* ZnIn2HfO6 (R-3): SevenNet-l3i5 (machine-learned potential) frequency of the lowest Γ-point optical mode (negative values denote imaginary frequencies) 94.22 1/cm
* TaNbC2 (#166), +2% uniaxial deformation along [11-20]: PET-OMat-S (machine-learned potential) V/N 11.4 Å3/atom
* PtSi (P63mc): DFT-r2SCAN electronic density of states near the Fermi level (within about 0.2 eV) 0.309 states/eV per atom, ΔE relative to Pnma 274.5 meV per atom
* In3GaAlSb5 (#8), (100) in-plane biaxial strain of -1.5%: DFT-PBE strain energy 3.994 meV per atom, average in-plane stress (tensile positive) -1.261 GPa
* zirconium(III) nitride (#216): PW91 computed band-gap energy 0.00 eV; vs measured: ZrN (phase not stated): band gap = 0 eV (metallic, no gap)
* Ag5As (#155), (0001) in-plane biaxial strain of +1.6%: PET-OMAD-S (machine-learned potential) strain energy 2.980 meV per atom, average in-plane stress (tensile positive) 2.055 GPa
* monoclinic indium(II) selenide: PBEsol+D3(BJ) (remark: doubtful: it includes the strain energy of another functional's geometry) ΔE relative to R3m -27.69 meV per atom
* MgTiCo6C2 (P4/mmm), -2% uniaxial strain along [100]: DFT-PBEsol V/N 10.2 Å3/atom
* WNbSe4 (#187): rev-vdW-DF2 density 7.718 g/cm^3, average nearest-neighbor distance 2.576 Å, unit cell dimension a 3.374 Å, cell length c 12.93 Å, average distance from the Nb site to its 6 nearest neighbors 2.593 Å
* TiV2Si2C5 (#160): DFT-PBE V/N 11.4 Å3/atom
* Pb3Ge2Se5 (#166), external pressure of 2 GPa: DFT-PBEsol V/N 24.6 Å3/atom
* KLiNb2Se4 (#164), +3% uniaxial deformation along [11-20]: DFT-PBEsol strain energy 6.099 meV per atom, uniaxial normal stress (compression negative) 3.196 GPa
* Rb5Cl4I (#123), external pressure of 0.5 GPa: DFT-PBE unit cell dimension a 9.536 Å, cell length c 4.166 Å, density 3.051 g/cm^3, average nearest-neighbor distance 3.357 Å, minimum distance from Cl to its nearest neighbors 3.290 Å, maximum first-shell bond length around chlorine 4.166 Å
* tetragonal BaNi2As2, (001) in-plane biaxial strain of +2.25%: MACE-MPA-0 (machine-learned potential) strain energy 4.975 meV per atom, average in-plane stress (tensile positive) 1.769 GPa
* YFe3 (#166): MACE-MPA-0 (machine-learned potential) V/N 15.6 Å3/atom
* thortveitite (scandium pyrosilicate) (#12): DFT-PBEsol me* 1.91 m0
* copper dichloride, atomically thin sheet, under an in-plane biaxial strain of +1%: DFT-PBEsol (remark: doubtful) strain energy 0.869 meV per atom, avg. in-plane σ2D (tension > 0) 0.368 N/m
* BaPbSn2O6 (#123), +1.6% uniaxial deformation along [110]: DFT-r2SCAN unit cell dimension a 4.134 Å, cell length c 8.181 Å, density 8.053 g/cm^3, average nearest-neighbor distance 2.219 Å, minimum distance from O to its nearest neighbors 2.025 Å, maximum first-shell bond length around oxygen 2.067 Å
* CuAlCl2Br2 (#8): DFT (LDA) frequency of the lowest Γ-point optical mode (negative values denote imaginary frequencies) 55.70 1/cm
* Ni3In2PBr (#160), (0001) in-plane biaxial strain of +2%: DFT (LDA) (remark: doubtful) average in-plane stress (tensile positive) 2.821 GPa
* 3C-carborundum, +1% biaxial (001) strain at constant perpendicular cell length: PBE+D3(BJ) computed band-gap energy 1.28 eV; vs measured: unstrained SiC (3C, F-43m): band gap = 2.3 eV (indirect)
* CoNi2Cu (P-6m2): DFT-PBE Drude ħω_p (c-axis component) 5.941 eV, orientationally averaged ρλ figure of merit 6.013 10⁻¹⁶ Ω m², in-plane ρλ product 5.723 10⁻¹⁶ Ω m², ρ0 × λ (∥ c) 6.690 10⁻¹⁶ Ω m²
* wurtzite cadmium monosulfide, (0001) in-plane biaxial strain of +2%: DFT-PBE V/N 26.7 Å3/atom; vs measured: unstrained CdS (P63mc): volume = 25.12 Å³/atom (diffraction)
* SnSi5Ge6 (#8), +1.2% uniaxial deformation along [100]: HSE06@PBE computed band-gap energy 0.80 eV